When Ba4CaS5 (R-3m) is calculated with r2SCAN+rVV10, the mean atomic volume is 30.6 Å^3/atom.
We ran r²SCAN on a randomly mixed alloy of LaRhCoGe<sub>2</sub> (#139) and found that its mean atomic volume is 18.1 Å^3/atom.
When V<sub>5</sub>Se<sub>4</sub> (#12) is calculated with r²SCAN, the mean atomic volume is 18.4 Å^3/atom.
When a randomly mixed alloy of CaV<sub>0.625</sub>Ti<sub>0.375</sub>O<sub>3</sub> (#62) is calculated with r2SCAN+U, the mean atomic volume is 10.9 Å^3/atom.
When a randomly mixed alloy of Ca<sub>3</sub>SrIrO<sub>6</sub> (#167) is calculated with r²SCAN, the mean atomic volume is 13.3 Å^3/atom.
When a randomly mixed alloy of W<sub>0.75</sub>V<sub>0.25</sub>S<sub>2</sub> (#160) is calculated with r2SCAN+rVV10, the mean atomic volume is 17.8 Å^3/atom.
We ran r²SCAN on Ga4AsP3 (P-43m) and found that its mean atomic volume is 20.9 Å^3/atom.
We ran r²SCAN on a random alloy of ZnGe0.643Si0.357As2 (I-42d) and found that its mean atomic volume is 22.1 Å^3/atom.
When a randomly mixed alloy of Sr<sub>4</sub>Ir<sub>0.75</sub>Pd<sub>0.25</sub>O<sub>6</sub> (#167) is calculated with r²SCAN, the mean atomic volume is 14.8 Å^3/atom.
When GdBr2Cl (C2/m) is calculated with r2SCAN+rVV10, the mean atomic volume is 34.2 Å^3/atom.
When LaHP<sub>2</sub>O<sub>7</sub>·3H<sub>2</sub>O (#41) is calculated with r2SCAN+rVV10, the mean atomic volume is 10.4 Å^3/atom.
When Bi<sub>2</sub>Rh (#12) is calculated with r2SCAN+rVV10, the mean atomic volume is 25.0 Å^3/atom. In experiments on Bi2Rh (P21/c), the volume is 24.14 Å³/atom (diffraction).
When Pd<sub>2</sub>Ta (#71) is calculated with r²SCAN, the mean atomic volume is 15.5 Å^3/atom. Experimentally, it has a volume of 15.36 Å³/atom (diffraction).
When GdO<sub>2</sub> (#12) is calculated with r²SCAN, the mean atomic volume is 13.4 Å^3/atom.
We ran r²SCAN on a randomly mixed alloy of Mo<sub>3</sub>S<sub>3</sub>Se (#148) and found that its mean atomic volume is 20.1 Å^3/atom.
When Cu<sub>2</sub>TeCl<sub>6</sub> (#148) is calculated with r2SCAN+rVV10, the mean atomic volume is 23.5 Å^3/atom.
When MoTa<sub>2</sub>S<sub>6</sub> (#8) is calculated with r2SCAN+rVV10, the mean atomic volume is 19.0 Å^3/atom.
When polonium monosulfide (PoS) (#1) is calculated with r2SCAN+rVV10, the mean atomic volume is 29.0 Å^3/atom.
We ran r²SCAN on MnU2N3 (Immm) and found that its mean atomic volume is 12.9 Å^3/atom.
We ran r²SCAN on a randomly mixed alloy of In<sub>0.667</sub>Sc<sub>5.333</sub>WO<sub>12</sub> (#148) and found that its mean atomic volume is 11.4 Å^3/atom.
When SiTe (C2) is calculated with r2SCAN+rVV10, the mean atomic volume is 30.8 Å^3/atom.
We ran r2SCAN+rVV10 on a random solid solution of Cu2HgSnTe0.4S3.6 (I-42m) and found that its mean atomic volume is 21.8 Å^3/atom.
We ran r²SCAN on a randomly mixed alloy of Sc<sub>0.25</sub>Mn<sub>0.75</sub>B<sub>2</sub> (#191) and found that its mean atomic volume is 8.5 Å^3/atom.
We ran r2SCAN+U on a randomly mixed alloy of Zn(V<sub>0.25</sub>Cr<sub>0.75</sub>)<sub>2</sub>O<sub>4</sub> (#227) and found that its mean atomic volume is 10.4 Å^3/atom.
When a randomly mixed alloy of Mn<sub>0.75</sub>Ta<sub>0.25</sub>CoGe (#62) is calculated with r²SCAN, the mean atomic volume is 13.4 Å^3/atom.
When La<sub>3</sub>C<sub>2</sub> (#164) is calculated with r2SCAN+rVV10, the mean atomic volume is 25.4 Å^3/atom.
When a randomly mixed alloy of Ti<sub>0.733</sub>Ta<sub>0.267</sub>C (#225) is calculated with r²SCAN, the mean atomic volume is 10.4 Å^3/atom.
We ran r2SCAN+rVV10 on Zr<sub>3</sub>IBr<sub>7</sub> (#156) and found that its mean atomic volume is 30.1 Å^3/atom.
When a randomly mixed alloy of Cd<sub>0.75</sub>Sn<sub>0.25</sub>S (#186) is calculated with r2SCAN+rVV10 (remark: The cell didn't keep the structure that is given, since its atoms moved up to 2.0 Å from their sites and it was strained by 5%, so its values are those of a distorted form), the mean atomic volume is 25.6 Å^3/atom.
We ran r²SCAN on a randomly mixed alloy of (Y<sub>0.375</sub>Ca<sub>0.625</sub>)<sub>2</sub>Ru<sub>2</sub>O<sub>7</sub> (#227) and found that its mean atomic volume is 12.0 Å^3/atom.
We ran r2SCAN+rVV10 on IrCoSr<sub>2</sub>Si<sub>2</sub> (#115) and found that its mean atomic volume is 23.4 Å^3/atom.
We ran r²SCAN on a random alloy of Mg0.25Zn0.75SiN2 (Pna21) and found that its mean atomic volume is 10.3 Å^3/atom.